DFT results

α-V2O5 in Pmmn, (010) surface, 5.8 Å film by HSE06 hybrid DFT -> theoretical electronic band gap 2.84 eV; vs observed: bulk V2O5 (orthorhombic layered (Pmmn)): optical gap = 2.3 eV (single crystal, 300 K, transmission EELS)